Calculated properties

When α-cristobalite SiO2 [P41212] is calculated with PET-OMAD-S (machine-learned potential), the C44 is 67.72 GPa. Experimentally, it has a C44 of 67.2 GPa (Brillouin scattering).
When Mg2Zn3O5 [I-4m2] is calculated with rigid-ion Morse (force field), the C44 is 63.67 GPa.